Simulation summary

We ran r²SCAN+U, Reuss's bound at 300 K on Mo2O3 (R-3c) and found that its Reuss bound on the bulk modulus at T = 300 K calculated with r²SCAN+U is 191.3 GPa.

When olivine-type NiLiPO₄ is calculated with r²SCAN+U, Reuss's bound at 300 K, the Reuss bound on the bulk modulus at T = 300 K calculated with r²SCAN+U is 102.9 GPa. Experiment gives NiLiPO4 (Pnma) a bulk modulus of 94 GPa (powder, synchrotron XRD in a diamond anvil cell to 39.7 GPa).